GGA-PBE gives hexagonal Be1 O1 (space group P63/mmc) an atomic volume of 10 A^3/atom. Experiment gives Be1 O1 (P63mc) a volume of 6.90 Å³/atom (diffraction).

r2SCAN+rVV10 predicts that triclinic Br4 I1 Kr1 Nb1 (space group P-1) has an atomic volume of 34 A^3/atom.

r2SCAN+rVV10 gives monoclinic In2 Te3 (space group C2/m) an atomic volume of 37 A^3/atom. In experiments on In2 Te3 (F-43m), the volume is 35.18 Å³/atom (diffraction).

GGA-PBE gives orthorhombic Fe1 Si1 Zr1 (space group Pnma) an atomic volume of 15 A^3/atom.

r²SCAN predicts that ZnIn2Te4 (space group I-4) has an atomic volume of 34 A^3/atom.

r²SCAN predicts that cubic F3 Rh1 Tl1 (space group Pm-3m) has an atomic volume of 15 A^3/atom.

r²SCAN gives RbGdHgS3 (space group Cmcm) an atomic volume of 28 A^3/atom.

r²SCAN predicts that Er5Si3 (space group P63/mcm) has an atomic volume of 24 A^3/atom.